DFT results

C₄Si₃Sn(11-20) surface [P3m1], 8.0-Å-thick slab; GGA-PBE; ionization energy 4.85 eV
BiSb5Se2Te7 [Cm], sheet, 1 layer; LDA (remark: doubtful); ionization energy 5.17 eV
Cd₂HgSTe₂(010) surface [Imm2], 6.7-Å-thick slab; GGA-PBEsol; ionization energy 5.18 eV
zinc blende gallium antimonide(110) surface, 4.4-Å-thick slab; GGA-PBE; ionization energy 4.85 eV; vs measured: ionisation energy = 4.91 eV ((110) face)